Calculated properties

potassium permanganate (KMnO4) (space group Pnma) (no spin) was studied in r²SCAN, where its computed minimum direct band gap equals 2.20 eV.
Ga3Zr2Lu (space group Cmcm) was studied in r²SCAN, where its net magnetization equals 0.00 μB per atom.
Within r²SCAN, Co4Rh (space group I4/m) is found to have a maximum local moment m_max of 2.05 μB, a magnetization of 1.72 T, an absolute value of the spin polarization at EF of 63 % and a FM stabilisation energy against the most favourable competing order of 229 meV per magnetic atom.
Within r²SCAN, V4Cu3RbO12 (space group Im-3) is found to have an average volume per atom of 9.8 Å³/atom.
GaInZn3O6 (space group R3m) was studied in r²SCAN, where its computed bandgap energy equals 1.56 eV. When GaInZn3O6 (amorphous) is measured, the optical gap is 2.95 eV (298 K, nominal target composition, film Zn content differs, Tauc plot).
GaAu2LaSi (space group I4mm) was studied in r²SCAN, where its net magnetization equals 0.00 μB per atom.
tetragonal sodium thiophosphate was studied in G₀W₀@r²SCAN, where its computed smallest vertical QP gap minus fundamental QP gap (G₀W₀ without e–h interaction) equals 0.00 eV.
Within HSE, CrY2O6 (space group Ccce) is found to have a computed bandgap energy of 2.75 eV.
Pm6O10 (space group C2/m) was studied in r²SCAN, where its average volume per atom equals 15.0 Å³/atom.
Within HSE, BiTlO2 (space group Pmc21) is found to have a computed bandgap energy of 2.57 eV.
Hg5Sm3 (space group Cmcm) was studied in PET-OMat, harmonic, on a structure that the potential relaxed and DFT didn't, where its lowest Γ-point optical phonon frequency from a machine-learned potential (negative if imaginary) equals 25 1/cm, its ω_max(Γ) (MLIP, no LO-TO splitting) equals 120 1/cm, its lowest phonon frequency at cell-doubling wavevectors from a machine-learning potential (negative if imaginary) equals 18 1/cm, its largest imaginary phonon frequency from a machine-learning potential (given as negative, 0 if none) equals 0 1/cm, its MLIP maximum phonon frequency equals 120 1/cm and its average phonon frequency from a machine-learning interatomic potential equals 68 1/cm.
Within GGA-PBE, Ni2Sc2GeTe (space group P-4m2) is found to have a mass per unit volume of 6.27 g/cm^3, a decomposition energy (negative if stable) of 38 meV atom⁻¹ and a cohesive energy of 4.79 eV atom⁻¹.
Within r²SCAN, LiYb2Cl6 (space group P-31m) is found to have a formation energy per atom of -2.48 eV atom⁻¹.
FeNa2O3 (space group P-1) was studied in r²SCAN+U, where its computed bandgap energy equals 1.26 eV.
MoPt2 (space group Immm) was studied in r²SCAN, where its formation energy per atom equals -0.39 eV atom⁻¹.
Within r²SCAN, Pt2U (space group Cmcm) is found to have a maximum local moment m_max of 1.89 μB, a magnetization of 0.00 T, an absolute value of the spin polarization at EF of 0.0 % and a FM stabilisation energy against the most favourable competing order of -15 meV per magnetic atom.
silver(II) oxide (AgO) (space group P21/c) was studied in HSE, where its computed bandgap energy equals 0.87 eV. When it is measured, the band gap is 1.0 eV (lower end of a quoted experimental range).
RuCoAs4 (space group C2/m) was studied in r²SCAN, where its mass per unit volume equals 7.90 g/cm^3, its decomposition energy (negative if stable) equals 18 meV atom⁻¹, its cohesive energy equals 4.10 eV atom⁻¹ and its total DOS at the Fermi energy equals 0.044 per eV per atom.
Within r²SCAN, CoMo2B2 (space group P4/mbm) is found to have an average volume per atom of 10.3 Å³/atom.
PrSeI (space group Pnma) was studied in GGA-PBE, where its mass per unit volume equals 6.14 g/cm^3.
Within r²SCAN+rVV10, titanium tetrafluoride (TiF4) (space group I4/mmm) is found to have a G of 51.5 GPa and an E of 121 GPa.
BeSiP2 (space group P-4m2) was studied in GGA-PBE, where its mass per unit volume equals 2.45 g/cm^3 and its cohesive energy equals 4.20 eV atom⁻¹.
TlIrKH7 (space group Cm) was studied in r²SCAN, where its mass per unit volume equals 5.07 g/cm^3, its decomposition energy (negative if stable) equals -14 meV atom⁻¹ and its cohesive energy equals 2.84 eV atom⁻¹.
Within r²SCAN, BiPd2Li2 (space group R-3m) is found to have a net magnetization of 0.00 μB per atom.